{"formula": "2H-ScCuO2", "sg": "P63/mmc", "xc": "DFT (PBEsol)", "volume [Å³ per atom]": 12.6, "experimental value": "volume = 12.78 Å³/atom (11 K, diffraction)"}
{"formula": "BaHgSn", "sg": "P6̄m2", "xc": "WC", "density of states within about 0.2 eV of the Fermi level [states/eV per atom]": 0.323, "mean Fermi velocity [10⁵ m/s]": 3.268}
{"formula": "ScAl₃N₄", "sg": "Amm2", "case": "+2% biaxial strain in the (010) plane, other dimensions held", "xc": "GW (G0W0 from HSE06)", "theoretical smallest direct gap [eV]": 4.794}
{"formula": "NbWAl", "sg": "Fmm2", "xc": "DFT (PBEsol)", "density of states within about 0.2 eV of the Fermi level [states/eV per atom]": 0.500, "shear modulus (Hill average) [GPa]": 93.63, "Young's modulus (Hill average) [GPa]": 241.5, "Poisson's ratio (Hill average)": 0.290, "longitudinal speed of sound in a polycrystal [km/s]": 5.529, "transverse speed of sound in a polycrystal [km/s]": 3.007}
{"formula": "Cs₂SbOF₅", "sg": "I4mm", "case": "on the lattice of Cs2BiOF5", "xc": "DFT (r2SCAN)", "lowest optical phonon at the zone centre (negative if imaginary) [cm⁻¹]": 39.79, "mean electronic relative permittivity": 2.077, "long-wavelength refractive index (mean over directions)": 1.441, "birefringence (extraordinary less ordinary index)": 0.011}
{"formula": "Zr₃Co₄Ge₄", "sg": "Immm", "case": "-1.6% biaxial strain in the (001) plane", "xc": "DFT (r2SCAN)", "lowest optical phonon at the zone centre (negative if imaginary) [cm⁻¹]": 104.6}
{"formula": "hexagonal zinc selenide", "xc": "DFT (r2SCAN)", "theoretical band gap [eV]": 1.92, "experimental value": "band gap = 2.83 eV (wurtzite, 300 K)"}
{"formula": "Ti₂Ag₄Ni₂B", "sg": "I4/mmm", "xc": "r2SCAN+rVV10", "volume [Å³ per atom]": 14.6}
{"formula": "TiGeN2O", "sg": "Cc", "xc": "hybrid DFT (HSE06)", "theoretical smallest direct gap [eV]": 4.077}
{"formula": "Ga4As3Sb", "sg": "I-42m", "xc": "BEEF-vdW", "volume [Å³ per atom]": 25.7}
{"formula": "MgZr₂Al", "sg": "I4/mmm", "xc": "optB88-vdW", "formation energy [eV per atom]": -0.20}
{"formula": "SnPtS₂TeSe", "sg": "C2/m", "case": "-2.4% uniaxial strain along [010]", "xc": "DFT-LDA", "theoretical band gap [eV]": 0.45}
{"formula": "Pb₂BiNbO₆", "sg": "R3", "case": "on the lattice of Sn2BiNbO6", "xc": "r2SCAN+rVV10", "lowest optical phonon at the zone centre (negative if imaginary) [cm⁻¹]": 49.18}
{"formula": "Cu₂CdSiSeTe₃", "sg": "Cm", "case": "-3% uniaxial strain along [100], other dimensions held", "xc": "hybrid DFT (HSE06)", "mean distance to the nearest neighbour [Å]": 2.458, "shortest distance from Se to its first shell of neighbours [Å]": 2.303, "longest distance from Se to its first shell of neighbours [Å]": 2.669}
{"formula": "YMn₂Zn", "sg": "R3m", "xc": "DFT (PBEsol)", "bulk modulus [GPa]": 84}
{"formula": "AuAsS₂", "sg": "P1̄", "xc": "GW (G0W0 from HSE06)", "theoretical band gap [eV]": 1.27}
{"formula": "Ag₂Ga₂SeTe₃", "sg": "C2", "xc": "hybrid DFT (HSE06)", "formation energy [eV per atom]": -0.44}
{"formula": "Sn₅SSe₃Te", "sg": "R3m", "case": "+1.5% uniaxial strain along [0001], other dimensions held", "xc": "SevenNet-l3i5 (machine-learned potential)", "remark": "doubtful: a control may not isolate what it is meant to, or may not be quite as described", "energy relative to the unstrained cell [meV/atom]": 0.621, "uniaxial stress, positive in tension [GPa]": 0.497}
{"formula": "Bi₂ZrO₅", "sg": "Cmc2₁", "xc": "DFT (PBEsol)", "remark": "doubtful", "electron effective mass [electron masses]": 0.50}
{"formula": "Nb2Ru", "sg": "I4/mmm", "xc": "BLYP", "formation energy [eV per atom]": -0.18}
{"formula": "Y₂O₃ (yttrium oxide)", "sg": "R3̄c", "xc": "DFT (PBEsol)", "elastic constant C44 [GPa]": 65.72, "highest zone-centre vibration of the computed cell [cm⁻¹]": 578.3, "Poisson's ratio (Hill average)": 0.308, "longitudinal speed of sound in a polycrystal [km/s]": 6.663, "transverse speed of sound in a polycrystal [km/s]": 3.510, "elastic Debye temperature [K]": 481.7, "experimental value": "Y2O3 (Ia-3): longitudinal speed of sound = 6.931 km/s (polycrystal, 99.7% dense, ultrasonic), transverse speed of sound = 3.712 km/s (polycrystal, 99.7% dense, ultrasonic); Y2O3 (cubic, Ia-3): Poisson's ratio = 0.3 (293 to 1273 K), Debye temperature = 465 K (single crystal)"}
{"formula": "AuCNS", "sg": "Pnnm", "xc": "DFT (PBEsol)", "density [g/cm³]": 5.574, "mean distance to the nearest neighbour [Å]": 1.499, "lattice constant a [Å]": 7.756, "lattice constant b [Å]": 10.53, "lattice constant c [Å]": 3.723, "mean distance from Au to its nearest neighbour [Å]": 2.002}
{"formula": "MgIn₂SnAs₄", "sg": "I4̄2m", "case": "+1% biaxial strain in the (001) plane", "xc": "DFT (r2SCAN)", "volume [Å³ per atom]": 28.3}
{"formula": "Au2AgIn2Sn", "sg": "P-4m2", "case": "-2.25% biaxial strain in the (001) plane", "xc": "hybrid DFT (HSE06)", "volume [Å³ per atom]": 23.1}